Simulation summary

## Nb3VC2 (P3m1), (11-20)-oriented surface, film 9.3 angstroms in thickness
DFT-r2SCAN results
remark: doubtful: the gap is so narrow that the bands may be crossed or inverted
calculated direct band gap: 0.039 eV

## thorium tetrachloride (I4_1/amd), (110)-oriented surface, film 11.9 angstroms in thickness
HSE03 results
calculated direct band gap: 5.113 eV

## GeSi2N4 (P2_1/m), (010)-oriented surface, film 7.4 angstroms in thickness
HSE06@PBE results
calculated direct band gap: 2.339 eV

## MoWS4 (C2/m), sheet, 2L
PBE+D3(BJ) results
calculated direct band gap: 1.653 eV
experiment: bulk Mo0.5W0.5S2 (alloy, 2H, P63/mmc): smallest direct gap = 1.94 eV (80 K, reflectance spectroscopy)

## chalcopyrite ZnSnP2 (I-42d), (110) surface, 8.0 Å film
HSE06@PBE results
calculated direct band gap: 1.777 eV
experiment: bulk ZnSnP2 (chalcopyrite, I-42d): band gap = 1.66 eV (at Γ)

## quartz (silica) (P3_121), (0001)-oriented surface, film 12.7 angstroms in thickness
HSE06@PBE results
calculated direct band gap: 5.751 eV
experiment: bulk SiO2 (P42/mnm): optical gap = 8.75 eV (single crystal, 290 K, optical absorption threshold)

## GeSb2SeTe3 (R3m)
HSE03 results
calculated direct band gap: 0.590 eV

## GaAl4Sb5 (Imm2)
HSE06+D3(BJ) results
calculated direct band gap: 1.865 eV
experiment: Al0.8Ga0.2Sb (alloy, F-43m): band gap = 1.49 eV (300 K, cast ingot, p-type 8.6e17 to 2.8e18 cm-3, optical)